Calculated properties

Crystal, Symmetry, Method, Volume [Å³/atom], lab value
MgF2, Pbcn, DFT-r2SCAN, 10.7, MgF2 (P42/mnm): volume = 10.73 Å³/atom (diffraction)
PaGeS, P4/nmm, DFT-r2SCAN, 20.4, -
PdHg₂, "P4/mmm, No. 123", DFT-r2SCAN, 22.3, -
K3ScV2O8, P-3m1, DFT-r2SCAN, 15.2, "volume = 15.36 Å³/atom (293 K, diffraction)"
ScSn₃, "Cmcm, No. 63", DFT-PBEsol, 24.0, -
Ca₅InSb₂, "I4/mcm, No. 140", r²SCAN+rVV10, 29.9, -
Hg(SCN)Cl, Pnma, r²SCAN+D4, 21.6, -
Si₇O₁₃, "P2₁, No. 4", DFT-r2SCAN, 15.5, -
BaTl2, P63/mmc, r²SCAN+rVV10, 33.6, -
AlOI, Pca21, r²SCAN+rVV10, 22.6, -
LiMg₂B₄, "Immm, No. 71", DFT-r2SCAN, 10.9, -
Sr₁₉V₁₂O₄₉, "P3, No. 143", DFT-r2SCAN, 16.4, -